When Pb6Te3Se2S (Pmm2, orthorhombic) is calculated with GFN1-xTB (tight binding), the highest zone-centre vibration of the computed cell is 252.3 cm⁻¹. When neutral antisite Sn on the Sb sublattice (SnSb) in Ag2SnSbTe4 (P2/m, monoclinic) (32 atoms/cell) is calculated with r2SCAN, the density of states within about 0.4 eV of the Fermi level is 0.292 states/eV per atom. When P on the Se site (PSe) in MgAl2Se4 (P-42m, tetragonal) (1/16 substitution) is calculated with HSE06, the lattice constant a is 5.447 Å, the lattice constant c is 5.991 Å, the mean distance from the doped site to its 3 nearest neighbours is 2.410 Å and the change in volume per atom is 0.099 %. When Al on the Si site (AlSi) (site 1 of 2) in HfWSi2C4 (P3m1, trigonal) (1/8 substitution) is calculated with MS0, the density of states within about 0.4 eV of the Fermi level is 0.313 states/eV per atom. When BaAuSbTe3 (P21/m) is calculated with HSE06, the theoretical smallest direct gap is 0.794 eV. We ran HSE06 on the (11-20) facet of KSmS2 (R-3m, rhombohedral) (4.1 Å slab) and found that its magnetic moment is 1.2 μB/atom. When a neutral Al-on-Sc antisite in Lu2ScAlO6 (C2/m) (40-atom cell) is calculated with HSE06, the theoretical widest gap near the Fermi level is 5.605 eV and the theoretical gap between filled and empty levels is 5.605 eV. We ran PBEsol on a neutral Ni vacancy (VNi) in LaZrNi2Ge2 (P-3m1, trigonal) (24 atoms/cell) and found that its density of states within about 0.4 eV of the Fermi level is 0.605 states/eV per atom. We ran rev-vdW-DF2 on a (001)-oriented film of HfIn2 (around 13 angstroms thick, outermost indium swapped out for zinc) and found that its density of states within about 0.2 eV of the Fermi level is 0.546 states/eV per atom. We ran HSE06 on the (1 0 0) facet of Ag2InGaTe4 (I-42m, tetragonal) (12.5 Å slab) and found that its theoretical band gap is 1.3 eV. In experiments on AgGa0.5In0.5Te2 (alloy, I-42d), the band gap is 1.16 eV (film, 295 K, optical absorption edge). We ran HSE06 on Hg on the Zn site (HgZn) (site 3 of 4) in Zn8S7Se (P-4m2, tetragonal) (x_Hg = 6.25%) and found that its lattice constant a is 3.882 Å, its lattice constant c is 21.95 Å, its mean distance from the doped site to its 4 nearest neighbours is 2.529 Å and its change in volume per atom is 1.659 %. We ran HSE06 on Sb substituting for Te (site 1 of 2) in a sheet of Te2As2S (1 in 12) (remark: doubtful) and found that its theoretical gap between filled and empty levels is 0.000 eV.